Simulation summary

| Compound | Space group | System | Method | Remark | Result | measured |
|---|---|---|---|---|---|---|
| potassium gallium disulfide | C2 | - | r2SCAN0 | - | calculated band gap 5.12 eV | - |
| C20H17ClN2O4 | P1 | at 4 GPa | PBEsol0 | - | calculated band gap 4.73 eV | - |
| Ag8Co | I4/mmm | - | SevenNet-l3i5 (machine-learned potential) | not the ground state | formation energy from the elements 0.15 eV/atom | - |
| Ni2GeS4 | Fd-3m | - | r2SCAN meta-GGA | doubtful | VRH shear modulus G 17.68 GPa; E$_{Hill}$ 50.01 GPa; isotropic Poisson ratio (VRH) 0.414 | - |
| NbNi$_{5}$Pd$_{3}$ | Imm2 | - | DFT (PBEsol) | - | magnetic moment per atom 0.07 μ_B/atom | - |
| CaMn$_{2}$O$_{5}$ | Pmmn | +3% uniaxial strain along [001] | PBEsol+SOC | - | magnetic moment per atom 0.00 μ_B/atom | - |
| NaLiNb$_{2}$S$_{4}$ | P-3m1 | - | DFT (PBEsol) | - | static dielectric constant ε$_{0}$ 13.6 | - |
| Fe2Co2Al7 | C2/m | - | BEEF-vdW | - | magnetic moment per atom 0.26 μ_B/atom | - |
| LaCuGe | P-6m2 | on the lattice of UCuGe | HSE06 hybrid DFT | - | mean density of states in a window of roughly ±0.2 eV centred on E$_{F}$ 0.354 states/eV per atom; mean magnitude of the group velocity on the Fermi surface 3.982 10⁵ m/s | - |
| TiNi$_{6}$Pb | P4/mmm | - | rMS-RPBEl | - | mean density of states in a window of roughly ±0.2 eV centred on E$_{F}$ 0.510 states/eV per atom | - |
| In$_{2}$SnGeTe$_{4}$ | P1 | - | TM | doubtful: it includes the strain energy of another functional's geometry | energy per atom referenced to the P2/m atomic arrangement -2.267 meV/atom | - |
| auric chloride | P2$_{1}$/c | - | HSE06+D3 | - | unit-cell parameter a 6.720 Å; cell length b 11.24 Å; unit-cell parameter c 6.657 Å; crystal density 4.418 g/cm³; average nearest-neighbour interatomic distance 2.267 Å; ∠(a, c) of the conventional cell 114.9 degrees | a = 6.57, b = 11.04, c = 6.44 Å (X-ray cell quoted from Acta Cryst. 11, on the paper's own axes), density 4.67 g/cm³ |